Crystal & Space group & System & Theory & Remark & Result & experiment \\
\hline
MgCdS$_2$ (11-20) surface & R-3m & 3.8 Å film & PET-MAD-S 1.6 (machine-learned potential) & - & surface energy 0.6 J/m2 & - \\
Na$_4$O$_8$SSe & F222 & $\mathrm{F_{O}}$ (4-fold site), 1 out of 16 & DFT-r2SCAN & - & substitution energy E$_{sub}$ -0.3 eV & - \\
TiSn$_3$S$_6$Se$_2$ & Cm & P substitutional on S (site 4 of 4), 1 in 12 & DFT-PBEsol & - & length of lattice vector a 13.14 Å; lattice constant b 7.460 Å; unit-cell edge length c 7.129 Å; mean distance between the dopant and its 3 nearest neighbours 2.517 Å; change in average atomic volume 2.382 % & - \\
lithium aluminum disulfide (LiAlS$_2$) & P3m1 & neutral S-on-Li antisite defect, 36-atom cell, from the pure elements & WC & doubtful: it includes the strain energy of another functional's geometry & defect formation energy 4.4 eV & - \\
W$_3$Mo$_2$Ru & Amm2 & - & revPBE & doubtful: it includes the strain energy of another functional's geometry & mixing energy relative to WMo and WRu in the Amm2 structure 84.44 meV atom⁻¹ & - \\
TaB & Cmcm & (001) surface, 7.9 Å film & DFT-PBE & - & density of states N(E) averaged over approximately E$_F$ ± 0.2 eV 0.246 states/eV per atom & - \\
CoPtGeSi (100) surface & Pmn2$_1$ & 3.5 Å film & optB86b-vdW & - & work function φ 4.8 eV & - \\
SiGe & R-3m & - & DFT-PBE & - & length of lattice vector a 3.971 Å; unit-cell edge length c 19.41 Å; density 3.785 g/cm^3; mean NN distance 2.397 Å; smallest separation between two non-hydrogen atoms 2.363 Å & - \\
CrMoN$_2$ & P3m1 & neutral N vacancy (site 4 of 4), 32-atom cell & DFT-r2SCAN & - & density of states N(E) averaged over approximately E$_F$ ± 0.4 eV 0.514 states/eV per atom & - \\
gamma-bismuth stannate & - & - & DFT-PBE & - & length of lattice vector a 10.76 Å; density 8.193 g/cm^3; mean NN distance 2.160 Å; average bond length from Bi to its 8 closest atoms 2.548 Å & - \\
Ga$_3$N$_2$As (100) surface & Imm2 & 3.4 Å film & DFT (LDA) & doubtful: it includes the strain energy of another functional's geometry & surface energy 0.8 J/m2 & - \\
HfZrS$_2$Se$_2$ & Pm & Br substitutional on Se (next to 2 Hf and 1 Zr), 1 in 8 & DFT (LDA) & doubtful: it includes the strain energy of another functional's geometry & substitution energy E$_{sub}$ -0.9 eV & - \\
alpha-KHF2 & I4/mcm & Rb substituting for K, 1 in 8 & BLYP & doubtful: it includes the strain energy of another functional's geometry & substitution energy E$_{sub}$ 0.1 eV & - \\
copper cobalt sulfide (CuCo$_2$S$_4$) & I4$_1$/amd & Ag substitutional on Cu, 1 in 4 & rev-vdW-DF2 & doubtful: it includes the strain energy of another functional's geometry & substitution energy E$_{sub}$ 0.9 eV & - \\
B1 rubidium chloride (001) surface & - & 6.7 Å film & MS2 & - & EA 0.9 eV & RbCl (Fm-3m): electron affinity 0.5 eV (film, photoelectric yield with synchrotron radiation) \\
Mg2Zn2S3Se & Cm & under +1.6% of biaxial strain in the (10-10) plane (on the ordered crystal's own axes) & DFT-HSE06 & - & calculated maximum gap around the Fermi energy 2.982 eV; calculated E$_{gap}$ (HOMO-LUMO) 2.982 eV & - \\